r2SCAN+rVV10 run on TaMoS2Se2 (space group P-6m2), (0001) in-plane biaxial strain of -1.6% finished: DOS near E_F (about ±0.2 eV) = 0.459 states/eV per atom
r2SCAN50 run on Ti3ZnLi2O8 (space group P213), (001) plane strained biaxially by +1.6%, remaining dimensions unchanged finished: computed band-gap energy = 8.44 eV
WC run on Co3GeSi (space group Cmcm), (001) in-plane biaxial strain of -1.6% finished: net spin moment = 0.23 Bohr magnetons per atom
DD-RSH-CAM run on K2ZrBr5Cl (space group I4mm) finished: computed smallest direct gap = 5.389 eV
GGA-PBEsol run on FeRhCaGe2 (space group I-4m2) finished: DOS near E_F (about ±0.2 eV) = 0.634 states/eV per atom, spin polarisation in the vicinity of the Fermi level = -40.68 %, maximum atom-resolved spin moment = 0.629 μ_B
HSE run on Zr2CoSb (space group P21/m) (remark: without LO-TO splitting) finished: maximum zone-center phonon frequency (no LO-TO splitting) = 232 cm-1
r2SCANh run on Cu2SiSe3 (space group Cc) finished: computed smallest direct gap = 1.401 eV
PET-OMat-S (machine-learned potential) run on Sn2Ru (space group I4/mcm) finished: cell volume per atom = 20.1 Å³/atom [observed: volume 19.37 Å³/atom (diffraction)]